Computed values

Q: What does DFT (r2SCAN) give for Ba6Mg19In4 (space group C2/m)?
A: The magnetic moment per atom is 0.03 μB per atom.

Q: What does DFT (r2SCAN) give for Ta2FeNiGe2 (space group Pmn21, orthorhombic)?
A: The cell volume per atom is 14.2 A^3/atom.

Task: estimate the DFT (r2SCAN) result for the (2-1-13) surface of Ca3(PO4)2 (space group R-3).
Answer: surface energy γ 0.83 J/m²

Task: estimate the hybrid DFT (HSE06) result for CdBeTe2 (space group Pna21, orthorhombic).
Answer: calculated band gap 2.68 eV

Q: What does r²SCAN+rVV10, with faces that a learned potential relaxed and DFT didn't give for Ca2La3Si3 (space group P63/mcm) (face: (0 0 1))?
A: The formation energy of a 5 nm nanoparticle from MLIP-relaxed slabs (no DFT relaxation) is -0.436 eV/atom.

Q: What does DFT-PBEsol give for Nb3Ni2Si (space group Fd-3m, cubic)?
A: The calculated band gap is 0.00 eV.

Q: What does G0W0 with spin-orbit coupling give for BaPbSe2 (space group C2/c, monoclinic)?
A: The calculated band gap is 2.15 eV.

Q: What does r²SCAN+rVV10 give for GaTi4Se8Cl3 (space group P3m1)?
A: The calculated band gap is 0.00 eV.

Task: estimate the PBEsol, Reuss's bound at 300 K result for Ba2LaIn4B4N4 (space group P-6m2).
Answer: Reuss lower bound on the bulk modulus at room temperature from GGA-PBEsol 40.4 GPa

Q: What does r²SCAN+rVV10 give for SiPSe (space group P21/c, monoclinic)?
A: The compression modulus is 30 GPa.

Q: What does DFT (r2SCAN) give for BaReO3 (space group Pm-3m, cubic)?
A: The E_form is -2.31 eV/atom.

Task: estimate the hybrid DFT (HSE06) result for HfAs2O7 (hafnium pyroarsenate) (space group C2/c, monoclinic).
Answer: calculated minimum direct energy gap 6.17 eV and calculated band-gap energy (incl. SOC) 6.17 eV

Q: What does DFT-PBEsol give for Y2Sc2HfN5 (space group R-3m)?
A: The modulus of rigidity (G) is 153 GPa and the Young's modulus is 368 GPa.

Q: What does r²SCAN+U give for perovskite YTiO3 (space group Pnma)?
A: The maximum on-site magnetic moment is 0.68 μ_B, the volume magnetization μ0M is 0.20 T and the magnetic energy difference ΔE = E_other − EFM (lowest-energy other order) is 5 meV per magnetic atom.
Experimentally, YTiO3 (Pnma) has an ordered moment of 0.753 μB (for Ti, 2 K, neutron powder diffraction) and a saturation moment per atom of 0.168 μB (orthorhombic GdFeO3-type perovskite, single crystal, 5 K, SQUID magnetometry).

Task: estimate the DFT (r2SCAN) result for Cu2GaAlTe4 (space group I-4).
Answer: cell volume per atom 27.4 A^3/atom

Task: estimate the DFT (r2SCAN) result for OsIr (space group P-6m2, hexagonal).
Answer: mass density 22.51 g/cm3, energy relative to the most stable decomposition products 44 meV per atom, energy of cohesion 7.59 eV/atom and density of states at the Fermi energy 0.69 per eV per atom